Calculated properties

Q: What does PET-OMAD-S (machine-learned potential) give for CuSe in Fm3̄m?
A: The volume is 16.0 Å³ per atom.
In experiments on CuSe (P63/mmc), the volume is 19.31 Å³/atom (diffraction).

Q: What does LDA give for a 2D sheet of Bi₅SbTe₉ (+1% biaxial strain in its plane)?
A: The ionization potential is 5.52 eV.

Task: estimate the LDA result for a sheet of WNbS3Se (-1.5% uniaxial strain in its plane, at right angles to a shortest lattice vector) (remark: doubtful).
Answer: work function 6.06 eV

Task: estimate the GFN1-xTB (tight binding) result for zinc-blende GaAs in F-43m (remark: without LO-TO splitting).
Answer: highest zone-center phonon frequency 213 cm⁻¹
Experiment gives it a highest zone-centre phonon of 268.2 cm⁻¹ (far-infrared ellipsometry).

Task: estimate the r2SCAN result for AlB2-type ScB₂.
Answer: elastic constant C13 66.02 GPa, elastic constant C33 394.0 GPa, elastic constant C44 188.2 GPa, Poisson's ratio (Hill average) 0.116, longitudinal speed of sound in a polycrystal 11.30 km/s and transverse speed of sound in a polycrystal 7.451 km/s

Task: estimate the PBE+D3(BJ) result for VTi₂S₄Se₂ in P3m1 (-3% biaxial strain in the (0001) plane).
Answer: density of states within about 0.2 eV of the Fermi level 0.404 states/eV per atom, spin polarisation near the Fermi level 0.27 %, largest spin moment on one atom 0.596 μB and mean in-plane stress, positive in tension -4.110 GPa

Task: estimate the PBE+D3(BJ) result for GaAuTe₂ in P4/nmm.
Answer: volume 23.8 Å³ per atom

Q: What does SevenNet-0+D3(BJ) (machine-learned potential) give for InAlO3 in R3c?
A: The bulk modulus is 170 GPa.

Q: What does PBE give for Hf₂SeSCl₄ in P4/mmm?
A: The computed band gap is 0.92 eV.

Q: What does PBEsol give for HfSi₅N₈ in I4̄?
A: The density is 4.892 g/cm³, the mean distance to the nearest neighbour is 1.757 Å, the lattice constant a is 6.664 Å, the lattice constant c is 6.589 Å and the mean distance from the Hf site to its 4 nearest neighbours is 1.980 Å.

Q: What does r2SCAN give for a 2D sheet of VWS₂Te₂ (+1.5% biaxial strain in its plane) (remark: doubtful)?
A: The work function is 4.74 eV.

Q: What does PBEsol give for Pb2Se2VO8Cl in P21 (+0.75% shear strain between [010] and [100]) (remark: doubtful)?
A: The hole mass (harmonic mean over directions) is 6.370 m_e.

Q: What does PBE+D3(BJ) give for nevskite (BiSe) in P-3m1 (-0.8% biaxial strain in the (0001) plane)?
A: The lattice constant a is 4.187 Å, the lattice constant c is 22.77 Å, the density is 8.300 g/cm³, the mean distance to the nearest neighbour is 2.926 Å, the shortest distance from Bi to its first shell of neighbours is 2.862 Å and the longest distance from Bi to its first shell of neighbours is 3.402 Å.
When unstrained BiSe (P-3m1) is measured, a = 5.99 Å (298 K) and the density is 7.98 g/cm³.

Task: estimate the PET-OMAD-S (machine-learned potential) result for MoZr₄C₅ in R3̄m (+0.8% uniaxial strain along [0001]).
Answer: volume 12.1 Å³ per atom

Q: What does Stillinger-Weber (force field) give for Zn₂CdS₂Se in Imm2?
A: The volume is 22.3 Å³ per atom.

Task: estimate the PBEsol result for a sheet of Ti4N4Cl3Br (remark: doubtful).
Answer: ionization potential 6.46 eV

Q: What does GFN1-xTB (tight binding) give for SnSi₅ in P3m1?
A: The bulk modulus is 76 GPa.

Q: What does PBE give for ZnSnO₂ in P3m1?
A: The computed band gap is 0.62 eV.

Task: estimate the PBE+D3(BJ) result for AuBr in P42/ncm (+1.6% biaxial strain in the (001) plane).
Answer: lattice constant a 4.272 Å, lattice constant c 12.09 Å, density 8.336 g/cm³, mean distance to the nearest neighbour 2.476 Å, shortest distance from Au to its first shell of neighbours 2.476 Å and longest distance from Au to its first shell of neighbours 2.476 Å
In the lab, unstrained AuBr (P42/ncm) shows a = 4.296, c = 12.146 Å (diffraction). In the lab, unstrained AuBr (phase not stated) shows a density of 7.9 g/cm³.

Q: What does PBEsol give for full-Heusler GaMnCo₂ (+3% uniaxial strain along [110])?
A: The density of states within about 0.2 eV of the Fermi level is 0.567 states/eV per atom, the mean Fermi velocity is 1.927 10⁵ m/s, the spin polarisation near the Fermi level is 73.03 %, the largest spin moment on one atom is 2.583 μB, the energy relative to the unstrained cell is 7.871 meV/atom and the uniaxial stress, positive in tension is 7.773 GPa.
When unstrained GaMnCo2 (L21, Fm-3m) is measured, the ordered moment is 3 μB (for Mn).

Q: What does MACE-MPA-0 (machine-learned potential) give for NbWCSi in P4/mmm?
A: The elastic constant C44 is 36.64 GPa, the Poisson's ratio (Hill average) is 0.306, the longitudinal speed of sound in a polycrystal is 5.434 km/s, the transverse speed of sound in a polycrystal is 2.874 km/s and the elastic Debye temperature is 402.4 K.

Q: What does PBE give for Ge3Si3N8 in C2?
A: The computed band gap is 3.16 eV.

Q: What does HSE06 give for GeSi₃ in P4̄m2 (+3.6% biaxial strain in the (100) plane, other dimensions held)?
A: The computed smallest direct gap is 1.081 eV.

Q: What does WC give for ZnNaHBr₂ in Pmmm?
A: The hole mass (harmonic mean over directions) is 0.797 m_e.